First-principles data

* Fe$_2$Pd$_3$Ni$_3$ (Pmmm, no. 47), biaxial ε$_∥$ = -3%, (001) plane: EAM (force field) strain energy 11.26 meV atom⁻¹, average in-plane stress (σ$_{xx}$ + σ$_{yy}$)/2 (tensile > 0) -5.162 GPa
* In2S3 (Cm): DFT (PBEsol) (remark: doubtful) hole effective mass (harmonic mean over directions) 1.330 mₑ
* CaPbHgO2Cl2 (Cm): DFT (PBEsol) CBM effective mass 0.64 mₑ
* Ca$_4$Ag$_4$Bi$_3$Sb (I4mm, no. 107): PET-OMAD-S (machine-learned potential) E$_f$ -0.60 eV per atom
* InZrCu$_4$ (F$\bar{4}$3m, no. 216): r2SCAN meta-GGA near-Fermi-level density of states (DOS, window half-width ≈ 0.2 eV) 0.583 states/eV per atom
* Ta4CO2N (P4/mmm): mTASK calculated E$_{gap}$ 0.00 eV
* Ba$_2$Ga$_7$Sn (P$\bar{4}$m2, no. 115): optPBE-vdW near-Fermi-level density of states (DOS, window half-width ≈ 0.2 eV) 0.326 states/eV per atom
* Ca$_6$Si$_2$NF (Fm$\bar{3}$m, no. 225): WC E$_f$ -1.31 eV per atom
* LiMnN (Pmn2$_1$, no. 31): HSE06 hybrid DFT largest atomic spin magnetic moment 1.281 μB
* SnAsS$_3$ (C2/m, no. 12): rev-vdW-DF2 calculated direct band gap 1.299 eV
* Co3GeTe4 (I-42m), no spin: DFT-LDA near-Fermi-level density of states (DOS, window half-width ≈ 0.4 eV) 1.124 states/eV per atom
* CoPtNi$_6$ (P$\bar{6}$m2, no. 187): DFT (PBEsol) speed of sound (shear waves, polycrystal) 2.757 km/s, θ$_D$^el 413.1 K
* Mg3Y4Co2 (P2/m), -0.75% uniaxial strain along [100]: r2SCAN meta-GGA near-Fermi-level density of states (DOS, window half-width ≈ 0.2 eV) 0.793 states/eV per atom, strain energy 0.152 meV atom⁻¹, uniaxial stress σ (positive in tension) -0.247 GPa
* In2Au4SbBi (Cccm): rMS-RPBEl (remark: doubtful) near-Fermi-level density of states (DOS, window half-width ≈ 0.4 eV) 0.400 states/eV per atom
* BaPb$_2$Te$_3$ (P$\bar{3}$m1, no. 164), biaxial ε$_∥$ = -1%, (0001) plane: MACE-MPA-0 (machine-learned potential) mean atomic volume 38.0 A^3/atom
* NbO$_2$ (niobium dioxide) (Fmm2, no. 42): rVV10 mean atomic volume 12.7 A^3/atom; vs lab value: NbO2 (I41/a): volume = 11.71 Å³/atom (diffraction)